When KF (potassium fluoride) in Fm-3m (-1% (001) biaxial strain) is calculated with PBEsol+D3(BJ), the V/N is 17.6 A^3/atom. Experiment gives unstrained KF (Fm-3m) a volume of 19.11 Å³/atom (diffraction).